## monoclinic chromium(II,III) fluoride (Cr<sub>2</sub>F<sub>5</sub>) (C2/c, #15)
Boltzmann equation in r2SCAN results
remark: without scattering by spins
κ<sub>ph</sub> anisotropy ratio (max/min, 300 K, r2SCAN-BTE): 2.38
worst-direction phonon thermal conductivity k<sub>ph</sub> at 300 K (Boltzmann transport, r2SCAN): 2.20 W/m-K
κ<sub>l</sub>,avg at T = 300 K (r²SCAN): 3.9 W/m-K

## rhombohedral Bi<sub>2</sub>S<sub>3</sub>Sb<sub>2</sub> (R-3m, #166)
Boltzmann equation in r2SCAN+rVV10 results
remark: without scattering by electrons
κ<sub>ph</sub> anisotropy ratio (max/min, 300 K, r2SCAN-BTE): 6.47
minimum over directions of the lattice thermal conductivity (LTC) at 300 K using r²SCAN with a dispersion correction: 0.51 W/m-K
lattice thermal conductivity (κ<sub>xx</sub> + κ<sub>yy</sub> + κ<sub>zz</sub>)/3 at 300 K (r2SCAN, BTE): 2.38 W/m-K

## MnTi3Se6 (R-3)
Boltzmann equation in r2SCAN results
remark: without scattering by electrons or spins
κ<sub>ph</sub> anisotropy ratio (max/min, 300 K, r2SCAN-BTE): 2.04
worst-direction phonon thermal conductivity k<sub>ph</sub> at 300 K (Boltzmann transport, r2SCAN): 1.54 W/m-K
lattice thermal conductivity (κ<sub>xx</sub> + κ<sub>yy</sub> + κ<sub>zz</sub>)/3 at 300 K (r2SCAN, BTE): 2.60 W/m-K
mean phonon thermal conductivity κ<sub>ph</sub> at 300 K and 20 nm grain size calculated with the r2SCAN functional: 1.36 W/m-K

## AsCuIn₂Te₂ (I-4m2)
Boltzmann equation in r2SCAN results
remark: without scattering by electrons
κ<sub>ph</sub> anisotropy ratio (max/min, 300 K, r2SCAN-BTE): 1.44
worst-direction phonon thermal conductivity k<sub>ph</sub> at 300 K (Boltzmann transport, r2SCAN): 6.72 W/m-K
lattice thermal conductivity (κ<sub>xx</sub> + κ<sub>yy</sub> + κ<sub>zz</sub>)/3 at 300 K (r2SCAN, BTE): 8.71 W/m-K

## tetragonal AgCuHgSnTe<sub>4</sub> (I-4, #82)
Boltzmann equation in r2SCAN+rVV10 results
remark: without scattering by electrons
κ<sub>ph</sub> anisotropy ratio (max/min, 300 K, r2SCAN-BTE): 1.05
worst-direction phonon thermal conductivity k<sub>ph</sub> at 300 K (Boltzmann transport, r2SCAN): 1.31 W/m-K
r²SCAN+rVV10 κ<sub>l</sub>,avg at T = 300 K: 1.36 W/m-K

## ilmenite iron(II) titanate (R-3, #148)
Boltzmann equation in r2SCAN results
remark: without scattering by electrons or spins
κ<sub>ph</sub> anisotropy ratio (max/min, 300 K, r2SCAN-BTE): 1.71
worst-direction phonon thermal conductivity k<sub>ph</sub> at 300 K (Boltzmann transport, r2SCAN): 3.18 W/m-K
κ<sub>l</sub>,avg at T = 300 K (r²SCAN): 4.67 W/m-K
observed: thermal conductivity = 2.51 W/(m K) (polycrystal, 308 K, steady state on machined disks)

## rhombohedral Bi<sub>6</sub>IrO<sub>12</sub> (R-3, #148)
Boltzmann equation in r2SCAN results
remark: without scattering by spins
κ<sub>ph</sub> anisotropy ratio (max/min, 300 K, r2SCAN-BTE): 1.42
worst-direction phonon thermal conductivity k<sub>ph</sub> at 300 K (Boltzmann transport, r2SCAN): 1.59 W/m-K
κ<sub>l</sub>,avg at T = 300 K (r²SCAN): 1.81 W/m-K

## trigonal Ag<sub>2</sub>GaInO<sub>4</sub> (P-3m1, #164)
Boltzmann equation in r2SCAN results
κ<sub>ph</sub> anisotropy ratio (max/min, 300 K, r2SCAN-BTE): 1.56
worst-direction phonon thermal conductivity k<sub>ph</sub> at 300 K (Boltzmann transport, r2SCAN): 11.34 W/m-K
mode-averaged phonon linewidth normalized by frequency at 300 K with the r2SCAN meta-GGA: 2.4 %
lattice thermal conductivity (κ<sub>xx</sub> + κ<sub>yy</sub> + κ<sub>zz</sub>)/3 at 300 K (r2SCAN, BTE): 13.45 W/m-K

## zincblende cobalt(II) oxide (F-43m, #216)
Boltzmann equation in r2SCAN results
remark: without scattering by spins
κ<sub>ph</sub> anisotropy ratio (max/min, 300 K, r2SCAN-BTE): 1.00
worst-direction phonon thermal conductivity k<sub>ph</sub> at 300 K (Boltzmann transport, r2SCAN): 45.74 W/m-K
κ<sub>l</sub>,avg at T = 300 K (r²SCAN): 45.7 W/m-K

## cubic aluminum antimonide
Boltzmann equation in r2SCAN results
κ<sub>ph</sub> anisotropy ratio (max/min, 300 K, r2SCAN-BTE): 1.00
worst-direction phonon thermal conductivity k<sub>ph</sub> at 300 K (Boltzmann transport, r2SCAN): 61.50 W/m-K
mode-averaged phonon linewidth normalized by frequency at 300 K with the r2SCAN meta-GGA: 0.2 %
lattice thermal conductivity (κ<sub>xx</sub> + κ<sub>yy</sub> + κ<sub>zz</sub>)/3 at 300 K (r2SCAN, BTE): 61.50 W/m-K
observed: thermal conductivity = 56 W/(m K) (300 K)

## MnSe (P63mc)
Boltzmann equation in r2SCAN results
remark: without scattering by spins
κ<sub>ph</sub> anisotropy ratio (max/min, 300 K, r2SCAN-BTE): 1.16
smallest principal value of the lattice thermal conductivity tensor at 300 K calculated with the r²SCAN functional: 8.90 W/m-K
lattice thermal conductivity (κ<sub>xx</sub> + κ<sub>yy</sub> + κ<sub>zz</sub>)/3 at 300 K (r2SCAN, BTE): 9.34 W/m-K

## monoclinic Cu<sub>2</sub>Se<sub>3</sub>Si (Cc, #9)
Boltzmann equation in r2SCAN results
κ<sub>ph</sub> anisotropy ratio (max/min, 300 K, r2SCAN-BTE): 1.25
worst-direction phonon thermal conductivity k<sub>ph</sub> at 300 K (Boltzmann transport, r2SCAN): 3.07 W/m-K
mean ratio of phonon line width to phonon frequency at 300 K (DFT-BTE, r2SCAN): 3.69 %
lattice thermal conductivity (κ<sub>xx</sub> + κ<sub>yy</sub> + κ<sub>zz</sub>)/3 at 300 K (r2SCAN, BTE): 3.46 W/m-K

## orthorhombic Ca<sub>2</sub>CoCuN<sub>2</sub> (Pmmm, #47)
Boltzmann equation in r2SCAN results
remark: without scattering by spins
κ<sub>ph</sub> anisotropy ratio (max/min, 300 K, r2SCAN-BTE): 4.70
worst-direction phonon thermal conductivity k<sub>ph</sub> at 300 K (Boltzmann transport, r2SCAN): 6.22 W/m-K
κ<sub>l</sub>,avg at T = 300 K (r²SCAN): 18.43 W/m-K

## Ca₄GdSe₅ (I4/mmm)
Boltzmann equation in r2SCAN results
remark: without scattering by electrons or spins; metallic, and in good metals electrons carry most of the heat; the lattice part leaves out scattering by electrons, so may be too high
κ<sub>ph</sub> anisotropy ratio (max/min, 300 K, r2SCAN-BTE): 1.96
worst-direction phonon thermal conductivity k<sub>ph</sub> at 300 K (Boltzmann transport, r2SCAN): 7.05 W/m-K
lattice thermal conductivity (κ<sub>xx</sub> + κ<sub>yy</sub> + κ<sub>zz</sub>)/3 at 300 K (r2SCAN, BTE): 11.54 W/m-K

## rhombohedral Cu<sub>6</sub>Pd<sub>12</sub>Te (R-3, #148)
Boltzmann equation in r2SCAN results
remark: without scattering by electrons; metallic, and in good metals electrons carry most of the heat; the lattice part leaves out scattering by electrons, so may be too high
κ<sub>ph</sub> anisotropy ratio (max/min, 300 K, r2SCAN-BTE): 1.00
worst-direction phonon thermal conductivity k<sub>ph</sub> at 300 K (Boltzmann transport, r2SCAN): 1.77 W/m-K
κ<sub>l</sub>,avg at T = 300 K (r²SCAN): 1.77 W/m-K

## orthorhombic ORhZr<sub>3</sub> (Cmcm, #63)
Boltzmann equation in r2SCAN results
remark: without scattering by electrons; metallic, and in good metals electrons carry most of the heat; the lattice part leaves out scattering by electrons, so may be too high
κ<sub>ph</sub> anisotropy ratio (max/min, 300 K, r2SCAN-BTE): 1.48
worst-direction phonon thermal conductivity k<sub>ph</sub> at 300 K (Boltzmann transport, r2SCAN): 3.36 W/m-K
κ<sub>l</sub>,avg at T = 300 K (r²SCAN): 4.3 W/m-K

## triclinic CaEuNbO<sub>6</sub>Tb (P-1, #2)
Boltzmann equation in r2SCAN results
remark: without scattering by spins
κ<sub>ph</sub> anisotropy ratio (max/min, 300 K, r2SCAN-BTE): 1.13
worst-direction phonon thermal conductivity k<sub>ph</sub> at 300 K (Boltzmann transport, r2SCAN): 2.08 W/m-K
lattice thermal conductivity (κ<sub>xx</sub> + κ<sub>yy</sub> + κ<sub>zz</sub>)/3 at 300 K (r2SCAN, BTE): 2.19 W/m-K

## CrAsSe3 (C2/m)
Boltzmann equation in r2SCAN+rVV10 results
remark: without scattering by spins
κ<sub>ph</sub> anisotropy ratio (max/min, 300 K, r2SCAN-BTE): 6.32
minimum over directions of the lattice thermal conductivity (LTC) at 300 K using r²SCAN with a dispersion correction: 0.89 W/m-K
lattice thermal conductivity (κ<sub>xx</sub> + κ<sub>yy</sub> + κ<sub>zz</sub>)/3 at 300 K (r2SCAN, BTE): 3.98 W/m-K

## orthorhombic AlCdNO (Pmc2<sub>1</sub>, #26)
Boltzmann equation in r2SCAN results
remark: without scattering by electrons
κ<sub>ph</sub> anisotropy ratio (max/min, 300 K, r2SCAN-BTE): 2.44
worst-direction phonon thermal conductivity k<sub>ph</sub> at 300 K (Boltzmann transport, r2SCAN): 11.94 W/m-K
lattice thermal conductivity (κ<sub>xx</sub> + κ<sub>yy</sub> + κ<sub>zz</sub>)/3 at 300 K (r2SCAN, BTE): 19.34 W/m-K

## cubic tin diselenide (SnSe<sub>2</sub>) (Fd-3m, #227)
Boltzmann equation in r2SCAN results
κ<sub>ph</sub> anisotropy ratio (max/min, 300 K, r2SCAN-BTE): 1.00
worst-direction phonon thermal conductivity k<sub>ph</sub> at 300 K (Boltzmann transport, r2SCAN): 3.68 W/m-K
mode-averaged phonon linewidth normalized by frequency at 300 K with the r2SCAN meta-GGA: 1.7 %
lattice thermal conductivity (κ<sub>xx</sub> + κ<sub>yy</sub> + κ<sub>zz</sub>)/3 at 300 K (r2SCAN, BTE): 3.68 W/m-K
observed: SnSe2 (P-3m1): thermal conductivity = 0.9 W/(m K) (single crystal, along c, 300 K, laser flash)

## rhombohedral GaHgSbTe (R3m, #160)
Boltzmann equation in r2SCAN results
remark: without scattering by electrons
κ<sub>ph</sub> anisotropy ratio (max/min, 300 K, r2SCAN-BTE): 1.66
worst-direction phonon thermal conductivity k<sub>ph</sub> at 300 K (Boltzmann transport, r2SCAN): 1.44 W/m-K
κ<sub>l</sub>,avg at T = 300 K (r²SCAN): 2.07 W/m-K

## tetragonal AuSe<sub>3</sub>Th<sub>4</sub> (I4/mmm, #139)
Boltzmann equation in r2SCAN+rVV10 results
remark: without scattering by electrons; metallic, and in good metals electrons carry most of the heat; the lattice part leaves out scattering by electrons, so may be too high
κ<sub>ph</sub> anisotropy ratio (max/min, 300 K, r2SCAN-BTE): 1.42
worst-direction phonon thermal conductivity k<sub>ph</sub> at 300 K (Boltzmann transport, r2SCAN): 20.35 W/m-K
lattice thermal conductivity (κ<sub>xx</sub> + κ<sub>yy</sub> + κ<sub>zz</sub>)/3 at 300 K (r2SCAN, BTE): 26.08 W/m-K

## InSm₂Te (Cmcm)
Boltzmann equation in r2SCAN results
remark: without scattering by electrons; metallic, and in good metals electrons carry most of the heat; the lattice part leaves out scattering by electrons, so may be too high
κ<sub>ph</sub> anisotropy ratio (max/min, 300 K, r2SCAN-BTE): 2.12
worst-direction phonon thermal conductivity k<sub>ph</sub> at 300 K (Boltzmann transport, r2SCAN): 3.78 W/m-K
κ<sub>l</sub>,avg at T = 300 K (r²SCAN): 6.5 W/m-K

## LiLuTeS (P3m1)
Boltzmann equation in r2SCAN results
κ<sub>ph</sub> anisotropy ratio (max/min, 300 K, r2SCAN-BTE): 3.27
worst-direction phonon thermal conductivity k<sub>ph</sub> at 300 K (Boltzmann transport, r2SCAN): 3.59 W/m-K
mode-averaged phonon linewidth normalized by frequency at 300 K with the r2SCAN meta-GGA: 1.2 %
lattice thermal conductivity (κ<sub>xx</sub> + κ<sub>yy</sub> + κ<sub>zz</sub>)/3 at 300 K (r2SCAN, BTE): 9.02 W/m-K

## monoclinic Ge<sub>2</sub>NaO<sub>6</sub>V (C2/c, #15)
Boltzmann equation in r2SCAN results
remark: without scattering by spins
κ<sub>ph</sub> anisotropy ratio (max/min, 300 K, r2SCAN-BTE): 1.50
worst-direction phonon thermal conductivity k<sub>ph</sub> at 300 K (Boltzmann transport, r2SCAN): 4.02 W/m-K
κ<sub>l</sub>,avg at T = 300 K (r²SCAN): 4.81 W/m-K

## cubic GaGd<sub>3</sub>O (Pm-3m, #221)
Boltzmann equation in r2SCAN results
remark: without scattering by electrons or spins; metallic, and in good metals electrons carry most of the heat; the lattice part leaves out scattering by electrons, so may be too high
κ<sub>ph</sub> anisotropy ratio (max/min, 300 K, r2SCAN-BTE): 1.00
worst-direction phonon thermal conductivity k<sub>ph</sub> at 300 K (Boltzmann transport, r2SCAN): 4.01 W/m-K
κ<sub>l</sub>,avg at T = 300 K (r²SCAN): 4.01 W/m-K

## orthorhombic LuN<sub>2</sub>W (Pnma, #62)
Boltzmann equation in r2SCAN+rVV10 results
remark: without scattering by electrons; metallic, and in good metals electrons carry most of the heat; the lattice part leaves out scattering by electrons, so may be too high
κ<sub>ph</sub> anisotropy ratio (max/min, 300 K, r2SCAN-BTE): 1.68
worst-direction phonon thermal conductivity k<sub>ph</sub> at 300 K (Boltzmann transport, r2SCAN): 21.10 W/m-K
lattice thermal conductivity (κ<sub>xx</sub> + κ<sub>yy</sub> + κ<sub>zz</sub>)/3 at 300 K (r2SCAN, BTE): 26.22 W/m-K
average lattice thermal conductivity at 300 K for a grain size of 20 nm (r2SCAN+rVV10): 6.73 W/m-K

## rhombohedral B<sub>2</sub>CrInO<sub>6</sub> (R-3, #148)
Boltzmann equation in r2SCAN results
remark: without scattering by spins
κ<sub>ph</sub> anisotropy ratio (max/min, 300 K, r2SCAN-BTE): 1.20
worst-direction phonon thermal conductivity k<sub>ph</sub> at 300 K (Boltzmann transport, r2SCAN): 18.49 W/m-K
κ<sub>l</sub>,avg at T = 300 K (r²SCAN): 21.0 W/m-K

## tetragonal EuGeLi<sub>2</sub>S<sub>4</sub> (I-42m, #121)
Boltzmann equation in r2SCAN results
remark: without scattering by spins
κ<sub>ph</sub> anisotropy ratio (max/min, 300 K, r2SCAN-BTE): 1.10
worst-direction phonon thermal conductivity k<sub>ph</sub> at 300 K (Boltzmann transport, r2SCAN): 2.31 W/m-K
lattice thermal conductivity (κ<sub>xx</sub> + κ<sub>yy</sub> + κ<sub>zz</sub>)/3 at 300 K (r2SCAN, BTE): 2.46 W/m-K

## orthorhombic AlGe<sub>2</sub>LiSr<sub>2</sub> (Ibam, #72)
Boltzmann equation in r2SCAN+rVV10 results
remark: without scattering by electrons; metallic, and in good metals electrons carry most of the heat; the lattice part leaves out scattering by electrons, so may be too high
κ<sub>ph</sub> anisotropy ratio (max/min, 300 K, r2SCAN-BTE): 1.54
worst-direction phonon thermal conductivity k<sub>ph</sub> at 300 K (Boltzmann transport, r2SCAN): 3.08 W/m-K
r²SCAN+rVV10 κ<sub>l</sub>,avg at T = 300 K: 4.09 W/m-K

## monoclinic CaGd<sub>2</sub>Te<sub>4</sub> (P2/m, #10)
Boltzmann equation in r2SCAN results
remark: without scattering by spins
κ<sub>ph</sub> anisotropy ratio (max/min, 300 K, r2SCAN-BTE): 2.19
worst-direction phonon thermal conductivity k<sub>ph</sub> at 300 K (Boltzmann transport, r2SCAN): 1.60 W/m-K
κ<sub>l</sub>,avg at T = 300 K (r²SCAN): 2.64 W/m-K

## monoclinic Mg<sub>6</sub>SSe<sub>5</sub> (C2/m, #12)
Boltzmann equation in r2SCAN results
κ<sub>ph</sub> anisotropy ratio (max/min, 300 K, r2SCAN-BTE): 1.33
worst-direction phonon thermal conductivity k<sub>ph</sub> at 300 K (Boltzmann transport, r2SCAN): 4.13 W/m-K
mode-averaged phonon linewidth normalized by frequency at 300 K with the r2SCAN meta-GGA: 3.2 %
lattice thermal conductivity (κ<sub>xx</sub> + κ<sub>yy</sub> + κ<sub>zz</sub>)/3 at 300 K (r2SCAN, BTE): 4.80 W/m-K